Calculated properties

Compound, Symmetry, System, Functional, Calculated Eg [eV], observed
zinc-blende BeSe, F-43m, -, GW (G0W0@PBEsol), 3.67, band gap 4.0 eV
laurite (RuS2), -, -, HSE06, 1.55, "band gap 1.3 eV (pyrite, indirect, approximate, optical absorption)"
LaNi2P2, I4/mmm, -, LDA, 0.00, "band gap 0 eV (a metal, no gap)"
LiF, Fm-3m, -, GW (G0W0@PBE), 13.72, band gap 13.6 eV (NaCl structure)
K2NiF4-type Ba2SnO4, -, 1.5 GPa, PBEsol, 2.85, -
cubic GaP, -, -, GW (G0W0@PBE), 2.07, band gap 2.2 eV
SrAlSiH, P3m1, "(0001) biaxial strain, ε = -1.5%", PBE0@PBE, 1.71, "unstrained SrAlSiH (P3m1): optical gap 0.63 eV (at an unstated temperature, by optical absorption)"
2H-AlN, -, "(0001) biaxial strain, ε = -2%", GW (G0W0@PBE), 6.15, "unstrained AlN (adamantine, P63mc): band gap 6.2 eV (300 K)"
hexagonal diamond Si, P63/mmc, "ε_[11-20] = +1%, uniaxial", HSE06, 0.84, "unstrained Si (4-layer polytype, P63/mmc): band gap 1.2 eV (optical transmission)"
Pt3Ir, P-6m2, on the lattice of Ru3Ir, PBE, 0.00, -
InAl2P2As, I-4m2, -, PBEsol, 1.41, -
beta-cristobalite SiO2, I-42d, -, optB88-vdW, 6.56, SiO2 (phase not stated): band gap 9.0 eV (indirect)
AlScIn2N4, I-4m2, -, optB88-vdW, 0.80, -
InAlN2, R3m, -, HSE06@PBE, 1.93, "Al0.5In0.5N (alloy, wurtzite, P63mc): optical gap 2.56 eV (film, sputtered on sapphire, degenerate n-type 10^20-10^21 cm-3, Burstein-Moss shifted)"
FeP2, Pnnm, on the lattice of RuP2, GW (G0W0@PBE), 0.41, unstrained FeP2 (Pnnm): band gap 0.37 eV
hcp Tc, -, -, r²SCAN, 0.00, "band gap 0 eV (a metal, no gap)"